Computed values

formula & symmetry & case & measured & functional & remark & result \\
\hline
D022 Pd$_{3}$Ta & #139 & (110)-plane biaxial strain: +1% & unstrained Pd3Ta (I4/mmm): volume 15.01 Å³/atom (diffraction) & EAM (force field) & - & volume 15.9 Å³ per atom \\
Ga$_{2}$NiMnSr & #5 & - & - & HISS & - & calculated band gap 0.00 eV \\
Ba2Pt3AuSn4 & P-4m2 & - & - & HSEsol+SOC & - & calculated band gap 0.00 eV \\
Pd$_{2}$RuFe & #156 & - & - & SevenNet-l3i5 (machine-learned potential) & without LO-TO splitting & highest zone-center phonon 445 cm⁻¹ \\
GaRu$_{3}$Ge$_{2}$ & #191 & P6/mmm ordering, 30% unlike pairs & - & r2SCAN+SOC & - & density of states within about 0.4 eV of the Fermi level 1.113 states/eV per atom \\
Na$_{5}$RbAs$_{2}$ & #71 & - & - & r2SCAN meta-GGA & - & volume 32.1 Å³ per atom \\
AgPd$_{2}$Ba$_{2}$ & #15 & - & - & GGA-PBEsol & - & lowest optical phonon at the zone centre (negative if imaginary) 51.21 cm⁻¹ \\
rock-salt tantalum carbide & #225 & +0.8% [110] uniaxial strain & unstrained TaC (Fm-3m): volume 11.04 Å³/atom (diffraction) & GGA-PBEsol & - & volume 11.0 Å³ per atom \\
germanium carbide (GeC) & #156 & under 4 GPa & - & GFN1-xTB (tight binding) & - & electron effective mass 0.38 electron masses \\
SnAl$_{4}$GeTe$_{2}$ & #82 & +2.4% [110] uniaxial strain, lateral dimensions fixed & - & r2SCAN meta-GGA & - & hole mass (harmonic mean over directions) 0.216 m_e; energy relative to the unstrained cell 4.589 meV/atom; uniaxial stress, positive in tension 2.148 GPa \\
Sn$_{3}$TaS$_{2}$Se$_{6}$ & #156 & under 3 GPa & - & r2SCAN+D3(BJ) & - & volume 22.7 Å³ per atom \\
BiTi$_{7}$ & #139 & (110)-plane biaxial strain: -3% & - & MACE-MPA-0 (machine-learned potential) & - & energy relative to the unstrained cell 23.99 meV/atom; mean in-plane stress, positive in tension -7.288 GPa \\
Hg$_{2}$CdSSe$_{2}$ & #44 & - & - & LAK & doubtful: it includes the strain energy of another functional's geometry & formation energy -0.32 eV per atom \\
InGa$_{2}$P$_{2}$As & #25 & - & - & r2SCAN meta-GGA & - & density 4.744 g/cm³; mean distance to the nearest neighbour 2.424 Å; lattice constant a 3.996 Å; lattice constant b 4.004 Å; lattice constant c 17.12 Å; mean distance from the In site to its 4 nearest neighbours 2.547 Å \\
W$_{3}$Te$_{4}$ & #176 & - & - & GGA-PBEsol & - & formation energy 0.21 eV per atom \\
Al$_{4}$CaBaSe$_{4}$Te$_{4}$ & #21 & +0.75% [010] uniaxial strain & - & AM05 & - & calculated smallest direct gap 2.663 eV \\
Sn$_{3}$P$_{4}$ & #215 & - & - & GGA-PBEsol & without LO-TO splitting & highest zone-center phonon 307 cm⁻¹ \\
AlNb$_{2}$C MAX phase & - & - & - & r2SCAN meta-GGA & - & volume 14.5 Å³ per atom \\
SnMg$_{2}$SiN$_{4}$ & #82 & - & - & PET-OMat-S (machine-learned potential) & - & energy relative to the I-42m order -23.02 meV/atom \\
NaAlTe2 & P-3m1 & - & - & DFT-LDA & - & volume 25.7 Å³ per atom \\
Y4IrSe3 & Cmmm & on the lattice of Y4IrS3 & - & AM05 & - & density of states within about 0.2 eV of the Fermi level 0.606 states/eV per atom \\
In$_{9}$CeCa$_{2}$ & #139 & - & - & GGA-PBEsol & - & density 6.998 g/cm³; mean distance to the nearest neighbour 3.264 Å; lattice constant a 6.561 Å; lattice constant c 27.64 Å; mean distance from the Ce site to its 12 nearest neighbours 3.275 Å \\
Cu2MgCl4 & I-42m & - & - & r2SCAN meta-GGA & - & volume 22.1 Å³ per atom \\
C6H10Cl4N4Pt & P-1 & - & volume 12.77 Å³/atom (293 K, diffraction) & HSE06+D3 & - & volume 12.8 Å³ per atom \\